Computed values

| Compound | Space group | System | Functional | ΔEf [eV per atom] | lab value |
|---|---|---|---|---|---|
| Bi3Se4 | R-3m | - | r2SCAN+D4 | -0.34 | formation enthalpy -204.5 kJ/mol (powder, 298 K, EMF of concentration cells) |
| CuAg2PTe4 | I-42m | - | HSEsol | -0.01 | - |
| Sc3HfN4 | Cmmm | - | r2SCAN meta-GGA | -2.19 | - |
| GaRh12Th4 | Im-3m | - | r2SCAN meta-GGA | -0.77 | - |
| Bi4Pt3Ce3 | I-43d | no spin | r2SCAN meta-GGA | -0.96 | - |
| KBBF | R32 | - | r2SCAN+rVV10 | -3.07 | - |
| CeNiB2O6 | R-3 | - | r2SCAN+U | -2.70 | - |
| Y3BC3 | P4/mmm | - | r2SCAN meta-GGA | -0.57 | - |
| YHfPt6 | P4/mmm | - | r2SCAN meta-GGA | -1.12 | - |
| LiCa3Si2N5 | C2/c | - | r2SCAN meta-GGA | -1.33 | - |
| V2BC | Cmcm | - | r2SCAN meta-GGA | -0.72 | - |
| Y3LaO6 | Ia-3 | - | HSE06 hybrid DFT | -3.65 | - |
| brownmillerite barium indate | - | - | r2SCAN meta-GGA | -2.32 | - |
| InZnPSe | R3m | - | r2SCAN+rVV10 | -0.57 | - |
| SnCoNb | F-43m | - | r2SCAN meta-GGA | -0.30 | - |
| Bi3Se4Br | C2/m | - | r2SCAN+rVV10 | -0.51 | - |
| Cr2SiO4 | Fddd | - | r2SCANh | -2.45 | - |
| CsBaBr3 | R3c | - | r2SCAN+rVV10 | -2.28 | - |
| Sn2Be2As3P | C2 | - | r2SCAN+rVV10 | -0.26 | - |
| Pr2O2(CO3) | Fmm2 | - | r2SCAN meta-GGA | -2.91 | - |
| ZnRh2H2 | I4/mmm | - | r2SCAN meta-GGA | -0.18 | - |
| Ni3Mg2O8 | C2/m | - | r2SCAN+U | -1.46 | - |
| Er4NaGe4 | Pnma | - | r2SCAN meta-GGA | -0.85 | - |
| Er3Al5O12 | Ia-3d | - | r2SCANh | -3.65 | - |
| ZnIr3 | Imm2 | - | r2SCAN meta-GGA | -0.12 | - |
| Ga9Ag2Mg3 | Immm | - | r2SCAN meta-GGA | -0.06 | - |
| Ti5Ga2C3 | R-3m | - | r2SCAN meta-GGA | -0.90 | - |
| CdCaSe2 | P4/nmm | - | HSEsol | -1.41 | - |
| Ba2CuSn3 | Fmmm | - | r2SCAN+rVV10 | -0.65 | - |
| Pd4ScCa3 | Pmmm | - | r2SCAN meta-GGA | -0.74 | - |
| Ta2Cr2C3 | C2/m | - | DFT (PBEsol) | -0.47 | - |
| Cr2SiB2 | Cmmm | - | r2SCAN meta-GGA | -0.32 | - |